Calculated properties

Task: estimate the vdW-DF2 result for hcp aluminium (-1.6% uniaxial deformation along [0001]) (remark: doubtful).
Answer: energy relative to the unstrained cell 0.566 meV/atom

Task: estimate the PBEsol+SOC result for Cd2Ru (space group P4/mmm) (keeping the RuIn2 lattice).
Answer: density of states within about 0.2 eV of the Fermi level 0.841 states/eV per atom

Task: estimate the DFT-r2SCAN result for LiBaBSe3 (space group C2/m) (under 6 GPa pressure).
Answer: computed smallest direct gap 1.607 eV

Q: What does DFT-r2SCAN give for K2PtS2 (space group Immm)?
A: The mean electronic relative permittivity is 4.967 and the long-wavelength refractive index (mean over directions) is 2.229.

Q: What does AM05 give for TiSnSe4 (space group P2221) (remark: doubtful: it includes the strain energy of another functional's geometry)?
A: The formation energy is -0.5 eV per atom.

Q: What does DFT-HSE06 give for Ag2CuAl3 (space group Cmmm)?
A: The formation energy is 0.0 eV per atom.

Q: What does DFT-PBEsol give for SnInZnBa (space group R3m) (remark: without LO-TO splitting)?
A: The highest zone-center phonon frequency is 152 cm⁻¹.

Q: What does DFT-r2SCAN give for GaPtTiSc (space group P4mm)?
A: The volume is 17 Å³ per atom.

As measured, MgS (Fm-3m) has a bulk modulus of 78.9 GPa (powder, high-pressure equation of state).
Task: estimate the DFT-PBEsol result for B4 magnesium monosulfide (initialized in the wurtzite phase).
Answer: bulk modulus 58 GPa

Q: What does DFT-r2SCAN give for Rb2SrCd2O4 (space group C2/m)?
A: The static dielectric constant is 9.

Q: What does optB88-vdW+U give for ZnAu2SiTe4 (space group I-4)?
A: The computed band gap is 0.0 eV.

Q: What does PET-OMat-S (machine-learned potential) give for Ti3La4O12 (space group R-3) (+1.2% equibiaxial strain in (11-20))?
A: The energy relative to the unstrained cell is 2.847 meV/atom and the mean in-plane stress, positive in tension is 2.926 GPa.